First-principles data

Task: estimate the GGA-PBE result for ordered PbZr0.5Ti0.5O3 (P4/mmm) (at 10 GPa).
Answer: volume change -5.284 %

Experiment gives Cu (Fm-3m) a volume of 11.81 Å³/atom (diffraction).
Task: estimate the AM05 result for fcc copper.
Answer: volume per atom 11.3 Å^3/atom

Task: estimate the PET-MAD-S 1.6 (machine-learned potential) result for LaGaAl2Sb4 (Cm).
Answer: Hill shear modulus 21.15 GPa, VRH-averaged elastic modulus E 54.44 GPa, Hill-averaged Poisson ratio 0.287, longitudinal wave velocity of the polycrystalline aggregate 3.739 km/s, polycrystalline shear wave velocity 2.044 km/s and Debye temperature from elastic constants 216.7 K

Task: estimate the r²SCAN result for LiTi3O4 (Cmmm) (at 20 GPa).
Answer: volume per atom 8.4 Å^3/atom